Simulation summary

DFT (LDA) gives WMo3Ru12 (Pmm2) (remark: doubtful: it includes the strain energy of another functional's geometry) a heat of formation of -0.1 eV per atom.
DFT-PBEsol predicts that TaTiRu2Co2 (Imm2) (-4.5% biaxial strain in the (010) plane) has an atomic volume of 13 Å³/atom.
DFT-PBEsol predicts that SrZn2 (P6/mmm) (at 3 GPa) has a cell parameter a of 4.445 Å, a c of 3.921 Å, a mass density of 5.406 g/cc, a mean nearest-neighbour distance of 2.787 Å and a mean Sr-site bond distance (CN = 14) of 3.328 Å.
PW91 predicts that ScAlN2 (P4/mmm) (remark: doubtful) has a ⟨ε∞⟩ of 9.252 and a direction-averaged n(0) of 3.042.
DFT-r2SCAN gives Ti2PdZn (P4/mmm) (-3% biaxial strain in the (001) plane) a density of states within about 0.2 eV of the Fermi energy of 1.043 states/eV per atom and a Fermi-surface average of vF of 2.479 10⁵ m/s.
DFT-PBEsol gives a free-standing 2D crystal of GeInSbTe4 (remark: doubtful: the gap is so narrow that the bands may be crossed or inverted) a calculated lowest direct bandgap of 0.723 eV.
HSE06@PBE predicts that SnPtS3Se (P3m1) (+1.6% biaxial strain in the (0001) plane, other dimensions held) has a calculated lowest direct bandgap of 1.796 eV.
PBE+D3(BJ) predicts that NbMoSe2Te2 (P-6m2) has a density of states within about 0.2 eV of the Fermi energy of 0.814 states/eV per atom.
Experimentally, NbC (Fm-3m) has a zone-centre TO phonon of 17 THz (zone-centre optical mode, TO and LO not distinguished). DFT-PBEsol predicts that rock-salt NbC (Fm-3m) (remark: without LO-TO splitting) has a highest phonon wavenumber at q = 0 (without LO–TO splitting) of 544 cm-1.
rSCAN gives a sheet of SnO2 (+2% uniaxial strain in its plane, at right angles to a shortest lattice vector, other dimensions held) an electron affinity χ of 5.5 eV.
PET-OMAD-S (machine-learned potential) predicts that CsKClI (R3m) has a heat of formation of -1.8 eV per atom.
Experimentally, S (rhombic α, Fddd) has a density of 2.07 g/cm³ (293 K). r²SCAN+D3(BJ) gives S (P3221) a mass density of 2.145 g/cc, a mean nearest-neighbour distance of 2.062 Å, a cell parameter a of 4.428 Å, a c of 4.384 Å and a mean S-site bond distance (CN = 2) of 2.062 Å.
CHGNet 0.3.0 (machine-learned potential) predicts that half-Heusler LiZnAs (F-43m) (remark: without LO-TO splitting) has a highest phonon wavenumber at q = 0 (without LO–TO splitting) of 263 cm-1.
DFT-PBE predicts that SnZn4S5 (R3m) has an effective mass of electrons of 0.19 mₑ.
DFT-PBEsol gives CuInTe2 (R3m) (-1.6% biaxial strain in the (0001) plane) a density of states within about 0.2 eV of the Fermi energy of 0.144 states/eV per atom, a strain energy Es of 5.196 meV per atom, an average in-plane stress (tensile positive) of -1.675 GPa and a Fermi-surface average of vF of 4.289 10⁵ m/s.
In experiments on unstrained CdF2 (cubic fluorite, Fm-3m), the static permittivity is 8 (radio-frequency impedance). DFT-PBEsol predicts that cubic CdF2 (-3.6% biaxial strain in the (001) plane, other dimensions held) has a static dielectric constant of 7.
GFN1-xTB (tight binding) gives B6N5Sb (R32) (remark: doubtful: it relaxed to a cell whose proportions differ from the given one's by over 8%) a lowest ω_opt(Γ) (< 0 if imaginary) of -229.4 cm-1.
Experimentally, Au (Fm-3m) has a C44 of 42 GPa (fcc, 298 K). DFT-PBE predicts that Au has a stiffness matrix element C44 of 28.35 GPa.
PBE+D3(BJ) gives GeSSe (P3m1) a stiffness matrix element C33 of 33.84 GPa and a stiffness matrix element C44 of 11.22 GPa.
HSE06@PBE predicts that Al4AsPSb2 (Pm) (at 4.5 GPa) has a calculated lowest direct bandgap of 1.232 eV.
When SrTl (Pm-3m) is measured, a = 4.032 Å (CsCl type (B2), X-ray diffraction). DFT-r2SCAN predicts that SrTl (Pm-3m) has a cell parameter a of 4.069 Å.
revPBE gives LaYGa2O6 (P4/mmm) (at 12 GPa) an atomic volume of 11 Å³/atom.
LDA+U gives PbTaSbO6 (F-43m) an atomic volume of 13 Å³/atom.
DFT (LDA) predicts that a free-standing 2D crystal of MoVS4 has a density of states within about 0.2 eV of the Fermi energy of 0.534 states/eV per atom.